Calculated properties

compound, symmetry, system, theory, remark, result, experiment
Ru5Y6Mg(001) surface, Immm, film thickness 21.6 Å, r²SCAN, -, E_vac − EF 3.47 eV, -
Sn4Cu, Ccce, -, revTPSS, doubtful: it includes the strain energy of another functional's geometry, formation enthalpy -0.08 eV/atom, -
Sc5Ag4Zn, P4/mmm, "(110) surface, 4.8 Å film", HISS, -, E_vac − EF 3.76 eV, -
MgTaRu2, Fm-3m, "neutral Mg-on-Ta antisite, 32-atom cell, from the pure elements", r²SCAN, -, formation enthalpy 2.19 eV, -
MnRh6Al5, Cmmm, "(010) surface, 18.9 Å film", LDA, -, N(E) within ~0.2 eV of EF 0.346 states/eV per atom; spin polarization near EF 17.36 %; highest spin magnetic moment among all atomic sites 3.686 μB, -
SrO2, Immm, -, PBEsol+D3(BJ), -, computed band gap 2.20 eV, -
16H polytype of CdI2, P63mc, "2D sheet, 2 monolayers", HSE06+D3, -, E_vac − E_CBM 3.59 eV, -
Zr4AuIn3, P4/mmm, "Na substituting for Zr (next to 8 In and 4 Zr), 1 in 16", r²SCAN, -, energy of substitution 1.07 eV, -
orthorhombic CuGeO3, -, "point defect Sb_{Cu}, on 1 of 8 sublattice sites", rVV10, not the ground state, total magnetic moment per cell 6 μB; highest spin magnetic moment among all atomic sites 0.613 μB, -
SnAlFe6, P4/mmm, "neutral point defect V_{Fe} (next to 8 Fe), 32-atom simulation cell", PBEsol, -, "avg. 1NN radial relaxation around the defect (+ outward, − inward) -0.101 angstrom; maximum host-atom displacement 0.106 angstrom", -
K3H2F, Immm, -, PBEsol, -, V/N 20.6 Å³ per atom, -
GeSi8C, Cm, "point defect Al_{Ge}, on 1 of 4 sublattice sites", r²SCAN, -, cell length a 19.43 angstrom; length of lattice vector b 3.660 angstrom; c-axis length 5.286 angstrom; mean distance between the dopant and its 4 nearest neighbours 2.412 angstrom; change in average atomic volume 0.294 %, -
IrRb2F6, Fm-3m, -, r²SCAN, "doubtful: the average over energy may be far from the value at the Fermi level itself, and can even change the other way", N(E) within ~0.4 eV of EF 0.489 states/eV per atom; spin polarization near EF -89.11 %, -
Cu2O(100) surface, Cmcm, film thickness 11.0 Å, PBEsol, -, valence band maximum below the vacuum level 5.31 eV, Cu2O (Pn-3m): ionisation energy = 5.15 eV (photoemission threshold)
Ir3Sc4, R-3m, -, HSE12s, -, N(E) within ~0.2 eV of EF 0.574 states/eV per atom, -
Sr2SnO4, P42/ncm, "V substituting for Sn, 1 in 4", r²SCAN, -, total magnetic moment per cell 1 μB; highest spin magnetic moment among all atomic sites 0.850 μB, -
CoMnVSi(110) surface, F-43m, film thickness 4.0 Å, r²SCAN, doubtful: it includes the strain energy of another functional's geometry, surface energy per unit area 2.31 J m-2, -
Ga2GeBi, I-42d, "(110) surface, 10.6 Å film", HSE06, -, E_vac − EF 4.52 eV, -
antifluorite Mg2C, -, -, PET-MAD-S 1.6 (machine-learned potential), -, longitudinal sound speed in the polycrystalline material 8.712 km s⁻¹; polycrystalline transverse sound velocity 5.436 km s⁻¹; θD from the mean sound velocity 750.5 K, -
MgZn2O3, P-3m1, "neutral Zn vacancy, 24-atom cell", LDA, -, computed max. energy gap near EF 2.154 eV; computed energy gap between occupied and unoccupied states 0.000 eV, "MgZn2O3 (alloy, P63mc): band gap = 3.99 eV (film, optical transmission)"
Zn2STe, R3m, "(11-20) surface, 8.1 Å film", LDA, -, valence band maximum below the vacuum level 5.69 eV, -
α-Zn3P2, -, "substitutional vanadium on the zinc site (site 3 of 3), on 1 of 24 sublattice sites", PBEsol, "doubtful: the moment doesn't fit the electron count, so bands are partly filled on this k-mesh", total magnetic moment per cell 2.667 μB; highest spin magnetic moment among all atomic sites 1.837 μB, -
Pd2Fe5MnTi8, I4/mmm, -, SevenNet-0 (machine-learned potential), -, V/N 13.7 Å³ per atom, -
MnSbTe, P3m1, "sheet, 2 layers", LDA, -, N(E) within ~0.2 eV of EF 0.612 states/eV per atom; spin polarization near EF -6.36 %; highest spin magnetic moment among all atomic sites 2.914 μB, -